r2SCAN meta-GGA gives scandium monosulfide in #194 an average volume per atom of 18 Å^3/atom. Experimentally, ScS (Fm-3m) has a volume of 17.23 Å³/atom (diffraction).

r2SCAN+rVV10 predicts that KSn$_2$Br$_5$ in #140 has an average volume per atom of 31 Å^3/atom.